* tetragonal Ca2Rh5InP2 (space group P4/mbm): r²SCAN shortest Rh–P distance 2.33 Å, shortest Ca–P distance 2.80 Å, shortest Rh–In distance 2.85 Å
* Sc3Fe4P4 (space group Immm): r²SCAN (remark: metallic, and in good metals electrons carry most of the heat) K/G 1.53, compressional wave velocity 6.27 km s⁻¹, transverse acoustic velocity 3.70 km s⁻¹, average sound velocity 4.10 km s⁻¹, Θ_D 507 K, glass limit of κ_lat 1.3 W m-1 K-1
* hexagonal Ru5Si3 (space group P63/mcm): r²SCAN bulk elastic modulus 255 GPa
* C6H16Br2GeP2 (space group C2/c): r²SCAN+rVV10 cell volume per atom 11.1 Å³/atom [experiment: volume = 11.41 Å³/atom (120 K, diffraction)]
* triclinic KAsBrF3 (space group P-1): r²SCAN size of the As NMR quadrupolar coupling C_Q 173 MHz, highest As NQR frequency 86.6 MHz, electric field gradient V_zz at Br -8.39 ×10²¹ V/m², asymmetry parameter of the electric field gradient at Br 0.36, size of the Br NMR quadrupolar coupling C_Q 62.6 MHz, highest Br NQR frequency 32.0 MHz
* tetragonal LaRhGeN (space group P4/nmm): r²SCAN mean Bader basin volume V_Bader of La 20.8 Å³, mean Bader basin volume V_Bader of Rh 18.5 Å³, mean Bader basin volume V_Bader of Ge 13.6 Å³, mean Bader basin volume V_Bader of N 16.4 Å³
* rhombohedral ZrPd4Al3 (space group R-3m): r²SCAN mean Bader charge on zirconium atoms 1.73 e, mean Bader charge on palladium atoms -1.74 e, mean Bader charge on aluminum atoms 1.75 e
* Ba2Au12Ga7 (space group P-3): r²SCAN shortest Au–Ga distance 2.59 Å, shortest Ba–Au distance 3.36 Å
* Ba2GaSbO6 (space group Fm-3m): r²SCAN shifted to the HSE06 gap α_dir(589 nm) 0.00 per μm, photovoltaic efficiency limit of a 0.5 μm film from direct optical transitions 9.4 %
* trigonal BaMnPuO6 (space group P-31c): r²SCAN+U size of the Mn NMR quadrupolar coupling C_Q 9.76 MHz, highest Mn NQR frequency 2.74 MHz, electric field gradient V_zz at O 6.71 ×10²¹ V/m², asymmetry parameter of the electric field gradient at O 0.86, size of the O NMR quadrupolar coupling C_Q 4.15 MHz, highest O NQR frequency 1.12 MHz
* orthorhombic Zr2Ir2Al (space group Immm): r²SCAN mean Bader basin volume V_Bader of Zr 14.0 Å³, mean Bader basin volume V_Bader of Ir 27.2 Å³, mean Bader basin volume V_Bader of Al 7.8 Å³
* cubic ScCo (space group Pm-3m): r²SCAN reflection dip wavelength λ_dip 600 nm, minimum reflectance of the dip 46 %
* CrUS3 (space group Pnma): r²SCAN electric field gradient V_zz at Cr 0.94 ×10²¹ V/m², asymmetry parameter of the electric field gradient at Cr 0.07, size of the Cr NMR quadrupolar coupling C_Q 3.42 MHz, highest Cr NQR frequency 1.71 MHz
* triclinic HgC3NH4Br2 (space group P-1): r²SCAN+rVV10 m_e* (DOS) 3.2 mₑ, effective density of states for electrons at T = 300 K 1.5e+20 cm⁻³, energy difference between the first and second conduction bands 0.05 eV, hole effective mass m_p* 1.3 mₑ, hole DOS effective mass 1.8 mₑ, effective density of states in the valence band at 300 K 6.3e+19 cm⁻³
* rhombohedral Ba3Sc4O9 (space group R-3m): r²SCAN slope of E_g versus pressure 23.8 meV/GPa, calculated change in band gap per unit volumetric strain -3.12 eV, B 131 GPa
* orthorhombic Mg2Pd5Au (space group Pbam): r²SCAN interband ε_2 at 0.5 eV 63, interband ε_2 at 0.75 eV 30, interband ε_2 at 1 eV 19, interband ε_2 at 1.25 eV 16, interband ε_2 at 1.5 eV 16, interband ε_2 at 2 eV 17